We ran r²SCANh on Cd12Ge17B8O58 in P-4 and found that its cell length a is 14.929 Å and its lattice parameter c is 4.693 Å. In experiments on it, a = 14.928, c = 4.697 Å (293 K, diffraction).
When InNaTe2 in I4/mcm (r2SCAN+rVV10 optimized structure) is calculated with PBE0, the calculated minimum direct band gap is 2.17 eV.